formula, symmetry, case, functional, result, expt.
Li3TaO4 (lithium orthotantalate), No. 31, +0.5% uniaxial deformation along [001], PBEsol, computed smallest valence-to-conduction band gap at the same k-point 5.472 eV, "unstrained Li3TaO4 (alloy, Fm-3m): smallest direct gap = 4.95 eV (diffuse reflectance)"
Nb3TiN4, No. 187, (0001) in-plane biaxial strain of -2%, PET-MAD-S 1.6 (machine-learned potential), average volume per atom 10.3 Å^3/atom, -
ordered Mg0.5Zn0.5O, No. 12, +3% uniaxial deformation along [010], MACE-MPA-0 (machine-learned potential), average volume per atom 10.1 Å^3/atom, -
theta-Al2Cu, No. 140, -, LDA, average volume per atom 14.1 Å^3/atom, volume = 14.96 Å³/atom (diffraction)
Ag2Se, Pn-3m, -, r2SCAN, electron effective mass 0.28 m₀, Ag2Se (P212121): electron mass = 0.12 m_e
TiSiO4 (titanium orthosilicate), No. 65, -, PET-MAD-S 1.6 (machine-learned potential), frequency of the lowest Γ-point optical mode (negative values denote imaginary frequencies) 115.4 1/cm, -
GaAl2BN4, No. 38, -, PBE+D3(BJ), average volume per atom 13.2 Å^3/atom, -
Ni2In2SnSb, P-4m2, -, MACE-MPA-0 (machine-learned potential), ΔH_f -0.15 eV per atom, -